First-principles data

Experiment gives HfO2 (P21/c) a volume of 11.53 Å³/atom (diffraction). According to r2SCAN, HfO2 (space group P42/nmc) has a V/N of 11.1 Å^3/atom.

According to r2SCAN, HoPdHS (space group P4/nmm, no. 129) has a V/N of 14.4 Å^3/atom.

At the r2SCAN+rVV10 level, Cu2IBr (space group I-42d, no. 122) shows a V/N of 24.4 Å^3/atom.

At the r2SCAN level, CaIn6Sn2 (space group Fmmm, no. 69) shows a V/N of 26.6 Å^3/atom.

According to r2SCAN, Bi2ThO5 (space group C2/m, no. 12) has a V/N of 16.5 Å^3/atom.

At the r2SCAN+rVV10 level, CsNa2BP2 (space group I4/mmm, no. 139) shows a V/N of 26.9 Å^3/atom.

At the r2SCAN level, Cs2ZrO3 (space group Cmcm, no. 63) shows a V/N of 21.8 Å^3/atom.

According to PBEsol, TlGe2SbSe6 (space group P1) has a V/N of 27.6 Å^3/atom.

According to r2SCAN+rVV10, RbCd4Bi2As (space group R-3m, no. 166) has a V/N of 30.9 Å^3/atom.

Experiment gives Pb5Al3F19 (I4cm) a volume of 13.38 Å³/atom (160 K, diffraction). At the r2SCAN level, Pb5Al3F19 (space group I4cm) shows a V/N of 13.7 Å^3/atom.

At the r2SCAN level, MgPdZnGe (space group F-43m, no. 216) shows a V/N of 15.8 Å^3/atom.

According to r2SCAN+rVV10, CsSiBr3 (space group R-3m, no. 166) has a V/N of 38.9 Å^3/atom.

According to HSE06, Pt7Sn3Se12 (space group P3m1, no. 156) has a V/N of 24.6 Å^3/atom.

According to PBE, Hf2BrCl (space group R3m, no. 160) has a V/N of 26.3 Å^3/atom.

At the r2SCAN level, KGa2Sn2 (space group I4/mmm, no. 139) shows a V/N of 26.3 Å^3/atom.

At the r2SCAN level, KYO2 (space group Fd-3m, no. 227) shows a V/N of 15.7 Å^3/atom.

According to r2SCAN, Tl2Ba2O3 (space group I2_13, no. 199) has a V/N of 21.1 Å^3/atom.

At the optB86b-vdW level, NaInBr3 (space group R-3) shows a V/N of 31.4 Å^3/atom.

According to r2SCAN, Ni3Ga3Ge4 (space group Im-3m) has a V/N of 14.9 Å^3/atom.

According to r2SCAN, ScZrCuZn (space group P4mm, no. 99) has a V/N of 17.8 Å^3/atom.

Measurements on SnO2 (P42/mnm) find a volume of 11.91 Å³/atom (diffraction). According to r2SCAN, pyrite-type SnO2 (space group Pa-3, no. 205) has a V/N of 11.1 Å^3/atom.

According to r2SCAN, NaAs3F10 (space group P6_3, no. 173) has a V/N of 15.5 Å^3/atom.

At the r2SCAN level, RbLiZnS2 (space group I-4m2) shows a V/N of 21.6 Å^3/atom.

According to r2SCAN, Ti3O3N2 (space group Cmcm, no. 63) has a V/N of 11.4 Å^3/atom.

At the r2SCAN level, NaLi4N (space group R-3m, no. 166) shows a V/N of 18.0 Å^3/atom.

At the r2SCAN level, BaZn7S8 (space group P-4m2, no. 115) shows a V/N of 20.6 Å^3/atom.

Experimentally, LiGaS2 (Pna21) has a volume of 19.90 Å³/atom (diffraction). At the r2SCAN level, LiGaS2 (space group P-4m2, no. 115) shows a V/N of 19.7 Å^3/atom.

According to PBE, ZrSb (space group Fm-3m) has a V/N of 25.0 Å^3/atom.

At the r2SCAN level, Ba2CaIr4 (space group Immm, no. 71) shows a V/N of 27.3 Å^3/atom.

According to r2SCAN, HfZr2Au (space group P42/mmc) has a V/N of 20.6 Å^3/atom.

According to r2SCAN+rVV10, LiNbO3-type ZnTiO3 (space group R3c) has a V/N of 10.2 Å^3/atom.

At the r2SCAN level, PbC4O4 (space group C2/m, no. 12) shows a V/N of 14.9 Å^3/atom.